Within DFT-HSE06, CsAlBiH (P3m1) is found to have a lattice constant a of 4.564 Å, a lattice constant c of 6.744 Å, a density of 5.048 g/cm³, a mean distance to the nearest neighbour of 2.242 Å and a mean distance from Bi to its 3 nearest neighbours of 2.790 Å. Within DFT-r2SCAN, Hg2ZnSSe2 (Cmc21) is found to have a lattice constant a of 12.60 Å, a lattice constant b of 7.239 Å, a lattice constant c of 6.807 Å, a density of 7.024 g/cm³, a mean distance to the nearest neighbour of 2.458 Å and a mean distance from S to its 4 nearest neighbours of 2.462 Å. Within HSE06+D3, a sheet of SiS2 (two layers, parallel, S over S) is found to have a lattice constant a of 3.257 Å, a mean distance to the nearest neighbour of 2.289 Å, a height between the outermost atoms of 9.046 Å and a spacing of the two layers' centres of 6.437 Å. Within DFT-r2SCAN, Ag4SbBi (F-43m) is found to have a lattice constant a of 7.987 Å, a density of 9.935 g/cm³, a mean distance to the nearest neighbour of 2.986 Å and a mean distance from Sb to its 16 nearest neighbours of 3.348 Å. Within DFT-r2SCAN, ScNaS2 (P3m1) is found to have a lattice constant a of 3.750 Å, a lattice constant c of 13.31 Å, a density of 2.705 g/cm³, a mean distance to the nearest neighbour of 2.663 Å and a mean distance from Na to its 6 nearest neighbours of 2.874 Å. Ti2ZnN (Cmcm) was studied in DFT-r2SCAN, where its lattice constant a equals 2.998 Å, its lattice constant b equals 16.25 Å, its lattice constant c equals 4.150 Å, its density equals 5.755 g/cm³, its mean distance to the nearest neighbour equals 2.169 Å and its mean distance from N to its 6 nearest neighbours equals 2.080 Å. CoCr2B2 (Immm) was studied in DFT-r2SCAN, where its lattice constant a equals 3.008 Å, its lattice constant b equals 4.343 Å, its lattice constant c equals 6.586 Å, its density equals 7.122 g/cm³, its mean distance to the nearest neighbour equals 1.967 Å and its mean distance from Co to its 4 nearest neighbours equals 1.988 Å. Pt2Mo-type VNi2 (Immm) was studied in DFT-r2SCAN, where its lattice constant a equals 2.500 Å, its lattice constant b equals 3.536 Å, its lattice constant c equals 7.535 Å, its density equals 8.394 g/cm³, its mean distance to the nearest neighbour equals 2.495 Å and its mean distance from V to its 12 nearest neighbours equals 2.506 Å. Experiment gives VNi2 (Immm) a = 2.559, b = 3.549, c = 7.641 Å (diffraction, on the paper's own axes). Within DFT-r2SCAN, TiRb2Cl5 (P4/mmm) is found to have a lattice constant a of 7.170 Å, a lattice constant c of 4.805 Å, a density of 2.663 g/cm³, a mean distance to the nearest neighbour of 2.682 Å and a mean distance from Rb to its 10 nearest neighbours of 3.513 Å. Within DFT-r2SCAN, SnAuPd2 (Fm-3m) is found to have a lattice constant a of 6.465 Å, a density of 12.99 g/cm³, a mean distance to the nearest neighbour of 2.800 Å and a mean distance from Au to its 8 nearest neighbours of 2.800 Å. Ni2CoFe (Pmm2) was studied in DFT-PBEsol, where its lattice constant a equals 3.478 Å, its lattice constant b equals 3.491 Å, its lattice constant c equals 6.959 Å, its density equals 9.124 g/cm³, its mean distance to the nearest neighbour equals 2.450 Å and its mean distance from Ni to its 12 nearest neighbours equals 2.464 Å. Within DFT-r2SCAN, ZrMnCoPb (F-43m) (remark: not the ground state) is found to have a lattice constant a of 6.515 Å and a mean distance from Pb to its 8 nearest neighbours of 2.821 Å.